[HSE06 hybrid DFT] yttrium cobalt oxide Y3CoO6 (Cmc2_1): computed least direct gap = 3.33 eV
[r²SCANh] N-niobia (C2/m): computed least direct gap = 3.41 eV, computed band gap with spin-orbit coupling = 2.96 eV, density = 4.50 g/cm³, energy above competing phases = -76 meV/atom; vs measured: Nb2O5 (amorphous): band gap 3.4 eV; Nb2O5 (orthorhombic, Pbam): band gap 3.5 eV; Nb2O5 (phase not stated): density 4.47 g/cm³ (given as specific gravity)
[HSE06 hybrid DFT] barium tin phosphide BaSn2P2 (R-3m): computed least direct gap = 0.18 eV
[HSE06 hybrid DFT] copper zinc indium sulfide Cu2ZnIn2S5 (Cm): computed least direct gap = 1.20 eV, computed band gap with spin-orbit coupling = 1.20 eV
[r²SCAN+rVV10] SnSe2 (R-3m): computed least direct gap = 0.80 eV; vs measured: SnSe2 (CdI2 type, P-3m1): smallest direct gap 1.62 eV (single crystal, 300 K, forbidden direct transitions, optical absorption edge)
[r²SCANh] Cu8GeS6 (Pna2_1): computed least direct gap = 1.97 eV, density = 5.24 g/cm³, energy above competing phases = 38 meV/atom; vs measured: Cu8GeS6 (Pmn21): density 5.28 g/cm³ (theoretical density from X-ray cell)
[HSE06+D3] yttrium silver sulfide YAgS2 (R3m): computed least direct gap = 3.42 eV, computed band gap with spin-orbit coupling = 2.51 eV, density = 4.77 g/cm³, energy above competing phases = 58 meV/atom
[HSE06 hybrid DFT] Mg2ZnAs2 (P3m1): computed least direct gap = 1.46 eV, computed band gap with spin-orbit coupling = 1.07 eV
[r²SCAN+rVV10] silver tungsten selenide Ag2WSe4 (I-42m): computed least direct gap = 1.48 eV
[HSE06 hybrid DFT] magnesium aluminum chromium sulfide Mg2Al3CrS8 (R-3m): computed least direct gap = 3.24 eV
[HSE06 hybrid DFT] AsSe2 (P2_1): computed least direct gap = 1.44 eV
[HSE06 hybrid DFT] Bi2MgO6 (P-31m): computed least direct gap = 2.16 eV, density = 7.75 g/cm³, energy above competing phases = 156 meV/atom; vs measured: Bi2MgO6 (P42/mnm): optical gap 1.61 eV (diffuse reflectance)
[HSE06 hybrid DFT] Sc2SeS2 (Fddd): computed least direct gap = 1.53 eV
[HSE06 hybrid DFT] Mg2InSbO6 (R3): computed least direct gap = 4.17 eV
[B3LYP] Mg2CdTeSe2 (Cmc21): computed least direct gap = 2.95 eV, computed band gap with spin-orbit coupling = 2.76 eV, density = 4.08 g/cm³, energy above competing phases = 51 meV/atom
[HSE06 hybrid DFT] O4PbSi (I-4): computed least direct gap = 3.99 eV
[HSE06 hybrid DFT] La2IrO6 (P21/c): computed least direct gap = 2.02 eV, computed band gap with spin-orbit coupling = 1.88 eV
[HSE06 hybrid DFT] copper cadmium aluminum telluride CuCdAlTe3 (Cm): computed least direct gap = 1.52 eV
[HSE06 hybrid DFT] Mg2InSbN4 (Pmn21): computed least direct gap = 2.29 eV, density = 5.12 g/cm³, energy above competing phases = 84 meV/atom
[HSE06 hybrid DFT] SrCa(O2)2 (P4/mmm): computed least direct gap = 4.77 eV
[HSE06 hybrid DFT] Sr-åkermanite (distrontium magnesium disilicate) (P-42_1m): computed least direct gap = 6.63 eV, computed band gap with spin-orbit coupling = 6.33 eV; vs measured: optical gap 7.29 eV (powder, 10 K, host exciton peak in synchrotron VUV excitation spectrum)
[r2SCAN meta-GGA] delafossite AgAlO2 (R-3m): computed least direct gap = 3.37 eV
[HSE06 hybrid DFT] barium strontium oxide Ba4SrO5 (R-3m): computed least direct gap = 3.46 eV
[r2SCAN meta-GGA] delafossite silver indium oxide: computed least direct gap = 1.51 eV; vs measured: smallest direct gap 3.0 eV (3-layer polytype, powder, diffuse reflectance)
[r2SCAN meta-GGA] barium lanthanum copper telluride BaLaCuTe3 (Pnma): computed least direct gap = 1.06 eV
[HSE06 hybrid DFT] O6SrTeTi (P312): computed least direct gap = 4.58 eV, density = 4.77 g/cm³, energy above competing phases = -39 meV/atom
[HSE06 hybrid DFT] CsCeCuS3 (Cmcm): computed least direct gap = 1.94 eV
[HSE06 hybrid DFT] lutetium tellurate (P4_2/mnm): computed least direct gap = 4.61 eV
[HSE06 hybrid DFT] BaCeO3 (Pnma): computed least direct gap = 4.18 eV, density = 6.39 g/cm³, energy above competing phases = -39 meV/atom; vs measured: band gap 3.2 eV (perovskite), density 6.355 g/cm³ (perovskite type, X-ray cell volume)
[HSE06 hybrid DFT] hexagonal perovskite Ba5Nb4O15: computed least direct gap = 4.17 eV, computed band gap with spin-orbit coupling = 4.13 eV; vs measured: smallest direct gap 3.9 eV (powder, diffuse reflectance), band gap 3.91 eV (powder, diffuse reflectance onset)
[HSE06+D3] AgZn2InTe4 (I-4): computed least direct gap = 1.46 eV, computed band gap with spin-orbit coupling = 1.18 eV, density = 6.02 g/cm³, energy above competing phases = 6 meV/atom
[r²SCAN+rVV10] RbAgHfTe3 (P21/m): computed least direct gap = 0.44 eV